Calculated properties

With r2SCAN, we obtain for orthorhombic gadolinium indate (remark: the magnetic order is undecided) a largest local moment of 6.85 μ_B, a saturation magnetic polarisation J$_s$ of 0.00 T and a ferromagnetic stabilization energy relative to the lowest competing magnetic order of -1 meV per magnetic atom.
With r2SCAN, we obtain for CaPdIn2 [Cmcm] a heat of formation of -0.7 eV per atom.
With derived from AMSET without the carriers' screening of phonons (r²SCAN's bands fitted to HSE06's, with spin-orbit coupling), and from the phonons' Boltzmann equation (r²SCAN+rVV10), we obtain for MgCd2S3 [Imm2] a p-type zT_max at 600 K with κ$_{lat}$ extrapolated from 300 K of 0.17.
Calculations on ordered Mg$_{0.8}$Hg$_{0.2}$S [R3m, #160] with HSE06 yield a calculated bandgap energy of 2.3 eV.
With r2SCAN, we obtain for a (105)-oriented surface of Mn$_3$Co$_4$Al intermetallic [I4/mmm, #139] a surface energy γ of 2.5 J m⁻².
With r2SCAN, we obtain for Co2TiSi [Fm-3m] a largest local moment of 1.17 μ_B, a saturation magnetic polarisation J$_s$ of 0.50 T, a magnitude of the spin polarization at the Fermi level of 100 % and a ferromagnetic stabilization energy relative to the lowest competing magnetic order of 144 meV per magnetic atom. Measurements on it find a saturation moment per atom of 0.49 μB (L2_1 Heusler, 5 K, SQUID magnetometry).
With AMSET without the carriers' screening of phonons (r²SCAN's bands fitted to HSE06's, with spin-orbit coupling), we obtain for trirutile magnesium antimonate a POP share of the total electron scattering rate at 900 K (pure crystal) of 97 %, an n-type power factor anisotropy at 900 K (AMSET, best-axis peak over worst-axis value at the same doping) of 1.1, a maximum n-type power factor along the best axis at 900 K (AMSET) of 2.8 μW/(cm K²), a σ (AMSET, n$_e$ = 10¹⁹ cm⁻³, T = 900 K) of 24 S/cm and an electron mobility at n = 10¹⁹ cm⁻³ and 900 K (AMSET) of 15 cm2/V·s.
Calculations on Sn$_4$Sb$_2$P [R-3m, #166] with r²SCAN+rVV10 yield a shear modulus G of 35 GPa and a Young modulus of 85 GPa.